Calculated properties

crystal & space group & measured & method & result \\
\hline
dicesium cerium hexachloride & P$\bar{3}$m1 & volume 32.48 Å³/atom (diffraction) & r2SCAN+rVV10 & mean atomic volume 32 Å³/atom \\
AgGa4S7 & Pmn21 & - & r2SCAN+rVV10 & opposite-spin valence band edge below the VBM 0.11 eV; energy separation between the spin-up and spin-down conduction band minima 2.65 eV \\